First-principles data

PBEsol predicts that an orthorhombic La2Au(0 1 0) slab in Pnma, No. 62 has a work function of 2.9 eV.
r2SCAN predicts that Li8Zr7N12 in C2/m has a bulk modulus of 157 GPa.
vdW-DF3-opt2 predicts that monoclinic Li2(NH3)2Te in C2/m, No. 12 has a volume of 12 Å³/atom.
Experiment gives CaIrO3 (Pnma) a bulk modulus of 198 GPa (single crystal, single-crystal compression to 8 GPa). r2SCAN predicts that orthorhombic CaIrO3 in Pnma, No. 62 has a bulk modulus of 194 GPa.